First-principles data

With MEAM (force field), we obtain for Co7Al (Fm-3m) (uniaxial strain ε = +1.5% along [001]) (remark: without LO-TO splitting) an ω_max(Γ) of 312 cm^-1.
With EAM (force field), we obtain for Ti4NiPd (Cmmm) (remark: without LO-TO splitting) an ω_max(Γ) of 280 cm^-1.
With r²SCAN, we obtain for MgHgZn2Te4 (P-4m2) (remark: without LO-TO splitting) an ω_max(Γ) of 283 cm^-1.
Calculations on CuAuCdGeTe4 (I-4) (fixed CuAuCdSiTe4 cell) with PET-OMAD-S (machine-learned potential) (remark: without LO-TO splitting) yield an ω_max(Γ) of 219 cm^-1.
Calculations on HfPb2 (P4/nmm) (fixed HfSb2 cell) with GGA-PBEsol (remark: without LO-TO splitting) yield an ω_max(Γ) of 163 cm^-1.
Calculations on Mo2CuC (P63/mmc) with SevenNet-l3i5 (machine-learned potential) (remark: without LO-TO splitting) yield an ω_max(Γ) of 635 cm^-1.
Calculations on In2Ga2As3Sb (Amm2) with HSE (remark: without LO-TO splitting) yield an ω_max(Γ) of 237 cm^-1.
With r²SCAN, we obtain for HgBr3 (C2) (remark: doubtful: it relaxed to a cell whose proportions differ from the given one's by over 8%; without LO-TO splitting) an ω_max(Γ) of 180 cm^-1.
Calculations on In3Au4Sn (Im-3m) with PET-OMat-S (machine-learned potential) (remark: without LO-TO splitting) yield an ω_max(Γ) of 106 cm^-1.
Calculations on BaMgGe (Pnma) with SevenNet-0 (machine-learned potential) (remark: without LO-TO splitting) yield an ω_max(Γ) of 193 cm^-1.
Calculations on LaGaF6 (R-3) with r²SCAN (remark: doubtful; without LO-TO splitting) yield an ω_max(Γ) of 626 cm^-1.
With HSE, we obtain for Lu2Ti2O7 (C2/m) (uniaxial strain ε = -1.5% along [001]) (remark: without LO-TO splitting) an ω_max(Γ) of 876 cm^-1.
Calculations on MgCdTeS (Pm) (sheared by +5.4% between the [001] and [010] axes) with r²SCAN (remark: without LO-TO splitting) yield an ω_max(Γ) of 334 cm^-1.
Calculations on Sr3Ca3GeS8 (R-3m) with GGA-PBEsol (remark: without LO-TO splitting) yield an ω_max(Γ) of 275 cm^-1.
With HSE, we obtain for NiAg2In (I4/mmm) (fixed AuAg2In cell) (remark: doubtful; without LO-TO splitting) an ω_max(Γ) of 149 cm^-1.
Calculations on LiCd2AlSe4 (I-4) (at 2 GPa) with GGA-PBEsol (remark: without LO-TO splitting) yield an ω_max(Γ) of 402 cm^-1.
Calculations on HfZrIn (P4/nmm) with HSE (remark: without LO-TO splitting) yield an ω_max(Γ) of 179 cm^-1.
With r2SCAN+D3(BJ), we obtain for H6O2ICl (R3m) (-3% biaxial strain in the (0001) plane) (remark: without LO-TO splitting) an ω_max(Γ) of 3032 cm^-1.
With rVV10, we obtain for SbBr3 (P-1) (at 4 GPa) (remark: without LO-TO splitting) an ω_max(Γ) of 199 cm^-1.
Calculations on Rb2Zn2OSe2 (C2/m) (uniaxial strain ε = +1% along [100]) with GGA-PBEsol (remark: without LO-TO splitting) yield an ω_max(Γ) of 624 cm^-1.
With PET-OMat-S (machine-learned potential), we obtain for Fe2Ni3Ag (P4/mmm) (remark: without LO-TO splitting) an ω_max(Γ) of 272 cm^-1.
Calculations on ordered Sn0.2Ge0.4Si0.4 (Imm2) with GGA-PBEsol (remark: without LO-TO splitting) yield an ω_max(Γ) of 442 cm^-1.
Calculations on Cs2SeN2 (R-3m) with LDA (remark: without LO-TO splitting) yield an ω_max(Γ) of 2260 cm^-1.
With GGA-PBEsol, we obtain for SrGa2O4 (Pnma) (remark: without LO-TO splitting) an ω_max(Γ) of 612 cm^-1.
With PET-OMAD-S+D3(BJ) (machine-learned potential), we obtain for K2AuAs (Cmcm) (remark: without LO-TO splitting) an ω_max(Γ) of 225 cm^-1.
With r²SCAN, we obtain for CsMgAgS2 (Cmme) (-1.5% biaxial strain in the (010) plane) (remark: without LO-TO splitting) an ω_max(Γ) of 397 cm^-1.
Calculations on Hg5SSe4 (I-4) with PET-OMat-S (machine-learned potential) (remark: without LO-TO splitting) yield an ω_max(Γ) of 220 cm^-1.
Calculations on Zr2Ni2Sn (Cmmm) ((010) biaxial strain, ε = +1.5%) with GGA-PBEsol (remark: without LO-TO splitting) yield an ω_max(Γ) of 251 cm^-1.
With PET-OMat-S (machine-learned potential), we obtain for HfNbAsP (P63mc) (remark: without LO-TO splitting) an ω_max(Γ) of 393 cm^-1.
With MACE-MPA-0 (machine-learned potential), we obtain for rock-salt BiSe (remark: without LO-TO splitting) an ω_max(Γ) of 43 cm^-1. Measurements on BiSe (P-3m1) find a highest zone-centre phonon of 156 cm⁻¹ (single crystal, Raman at room temperature).
Calculations on Ca3GeO5 (P-43m) with HSE12 (remark: without LO-TO splitting) yield an ω_max(Γ) of 818 cm^-1.
Calculations on TaW6 (R-3m) with HSE12s (remark: without LO-TO splitting) yield an ω_max(Γ) of 209 cm^-1.